Formula	Symmetry	Case	Theory	Remark	Result	observed
TaRuGe	P-6m2	(11-20) surface, 10.6 Å film	r²SCAN	-	surface energy σ 2.4 J m⁻²	-
NiRh2Ta	P4/mmm	neutral Rh on the Ni site, supercell size: 32 atoms	r²SCAN	-	mean radial displacement of the defect's first coordination shell (positive outward) 0.023 Å; largest host-atom relaxation distance 0.032 Å	-
O8Ta2Zn3	C2/c	-	HSE06	-	calculated largest energy gap near the Fermi level 5.464 eV; calculated HOMO-LUMO energy gap ΔEHL 5.464 eV	band gap 4.5 eV (powder, UV-Vis diffuse reflectance)
(100) molybdenum diarsenide surface	Cmc2_1	thickness t = 9.7 Å	r²SCAN	-	electronic DOS in a window of about ±0.2 eV centered on the Fermi energy 0.677 states/eV per atom	-
antifluorite lithium oxide	-	Fe dopant on a Li site, substituted fraction x = 1/32	r2SCAN+rVV10	-	total magnetic moment per cell 3 μB; largest atomic spin magnetic moment 2.468 μB	-
(110) Ga4Mn5V surface	P4/mmm	thickness t = 6.0 Å	LDA	doubtful	electronic DOS in a window of about ±0.2 eV centered on the Fermi energy 0.848 states/eV per atom; near-EF spin polarization -27.45 %; largest atomic spin magnetic moment 3.145 μB	-
Pt2Sc2Se7	Fd-3m	-	PET-OMat-S (machine-learned potential)	-	VRH shear modulus G 33.67 GPa; aggregate Young's modulus Y (VRH) 89.36 GPa; stiffness matrix element C11 134.9 GPa; stiffness matrix element C12 61.70 GPa; stiffness matrix element C44 31.83 GPa; highest zone-center phonon frequency of the computed cell 250.7 cm-1	-
Al6As6GaP	R3m	neutral As vacancy (site 2 of 6), 42-atom cell, chemical potentials of the pure elements	PBEsol	-	formation enthalpy 3.8 eV	-
CoFe4Zr5	P4/mmm	-	r2SCAN+rVV10	-	net spin moment 0.4 μ_B/atom	-
(110) AgCoLa2 surface	P2_1/m	thickness t = 10.3 Å	LDA	doubtful: it includes the strain energy of another functional's geometry	surface energy σ 1.1 J m⁻²	-
Ge3Mo4Si5	P4mm	Ta dopant on a Mo site (site 4 of 4), substituted fraction x = 1/16	HSE06	-	electronic DOS in a window of about ±0.4 eV centered on the Fermi energy 0.123 states/eV per atom	-
Hf3Se8Sn	P2/m	-	r2SCAN+D3(BJ)	-	a-axis length 6.247 Å; b-axis length 7.569 Å; unit-cell edge length c 6.537 Å	-
(10-10) CuFe2Rh3 surface	P-3m1	thickness t = 3.6 Å	r²SCAN	-	electronic DOS in a window of about ±0.2 eV centered on the Fermi energy 0.734 states/eV per atom; near-EF spin polarization -63.33 %; largest atomic spin magnetic moment 3.461 μB	-
CaCuFTe	P4/nmm	-	SOGGA	-	electron band mass 0.22 m_e	-
(110) CuIrMg4 surface	P4/mmm	thickness t = 9.1 Å	PET-OMat-S (machine-learned potential)	-	surface energy σ 1.1 J m⁻²	-
(11-20) Hf2N4TiV surface	R-3m	thickness t = 4.6 Å	HSE06	-	calculated band gap 0.0 eV	-